DFT results

| formula | space group | system | experimental value | method | result |
|---|---|---|---|---|---|
| HfAsO4Cl | #11 | - | - | DFT-r2SCAN | total magnetic moment per atom 0.0 Bohr magnetons per atom |
| VBiO4 | #181 | - | - | DFT-PBE | formation energy -1.9 eV/atom |
| BeReP | #107 | - | - | DFT-r2SCAN | total magnetic moment per atom 0.0 Bohr magnetons per atom |
| Al2NiRe2 | #139 | - | - | DFT-r2SCAN | formation energy -0.4 eV/atom |
| MnO3 | P4/mmm | - | - | r²SCAN+U | volumetric mass density 3.46 g/cc; energy above the convex hull of competing phases 722 meV/atom; DOS at the Fermi level 0.40 per eV per atom |
| CoMnO3 | Im-3 | - | - | DFT-r2SCAN | volumetric mass density 5.89 g/cc; energy of cohesion 4.83 eV/atom |
| AgKSe | #129 | - | - | DFT-PBEsol | total magnetic moment per atom 0.0 Bohr magnetons per atom |
| Na2UO4 | Cmmm | - | - | DFT-r2SCAN | incompressibility 44 GPa |
| HfWN2 | P63/mmc | - | - | DFT-r2SCAN | formation energy -0.8 eV/atom |
| Ag3Yb5 | #140 | - | - | DFT-r2SCAN | formation energy -0.3 eV/atom |
| cubic VSrO3 | - | - | shear modulus 90 GPa, Young's modulus 224 GPa | DFT-r2SCAN | shear modulus 114 GPa; Young's modulus (Y) 287 GPa |
| FeCo2Zn | Fm-3m | - | - | DFT-PBE | V/N 12 Å^3/atom |
| Mn3ReO6 | P21/c | - | - | r²SCAN+rVV10 | V/N 10 Å^3/atom |
| ZnLiKTe2 | #119 | - | - | DFT-HSE06 | theoretical direct gap E_g^dir 2.48 eV |
| Lu4O5S | #11 | - | - | DFT-r2SCAN | formation energy -3.6 eV/atom |
| Cs2GeI4Br2 | #44 | - | - | DFT-r2SCAN | V/N 42 Å^3/atom |
| Ru4Cs3P4 | #99 | spin-paired calculation | - | r²SCAN+rVV10 | V/N 26 Å^3/atom |
| Ba3Al2Si2 | Immm | - | - | DFT-PBE | theoretical band-gap energy 0.0 eV |
| EuBr2 | #136 | - | EuBr2 (tetragonal, P4/n): formation enthalpy -2.486 eV/atom (298.15 K) | DFT-r2SCAN | formation energy -2.3 eV/atom |
| Ni8As | I4/mmm | no spin | - | DFT-PBE | formation energy -0.1 eV/atom |
| MgRb3H5 | #140 | - | - | an optimally tuned hybrid (PBE-based, with a spin-orbit correction) | theoretical optimally tuned hybrid-functional separation between the lowest direct gap and the fundamental gap 0.05 eV |
| SiNH5I2 | #31 | - | - | PBE+D3 | theoretical direct gap E_g^dir 3.30 eV |
| MnSrP2 | #66 | - | - | DFT-r2SCAN | volumetric mass density 3.94 g/cc; energy of cohesion 3.75 eV/atom; DOS at the Fermi level 0.114 per eV per atom |
| NiB3P5 | #51 | - | - | DFT-PBE | V/N 13 Å^3/atom |
| SnAgF8 | #9 | - | - | DFT-r2SCAN | theoretical direct gap E_g^dir 0.82 eV |
| RbCuCrF6 | Pnma | - | - | r²SCAN+rVV10 | incompressibility 55 GPa |
| Ni2CeB2C | #139 | - | - | DFT-r2SCAN | V/N 11 Å^3/atom |
| NbAlSe4Br4 | #2 | - | - | r²SCAN+D4 | volumetric mass density 4.27 g/cc; energy above the convex hull of competing phases 6 meV/atom |
| VAgCl4 | #74 | - | - | r²SCAN+rVV10 | formation energy -1.3 eV/atom |
| AuRb3O2 | #136 | - | - | DFT-HSE06 | theoretical direct gap E_g^dir 3.41 eV |
| Be2Ta2Ti | #127 | spin-paired calculation | - | DFT-r2SCAN | formation energy -0.1 eV/atom |
| AlNbIr2 | #194 | - | - | DFT-PBE | volumetric mass density 13.05 g/cc; energy above the convex hull of competing phases 82 meV/atom; energy of cohesion 6.92 eV/atom; DOS at the Fermi level 0.57 per eV per atom |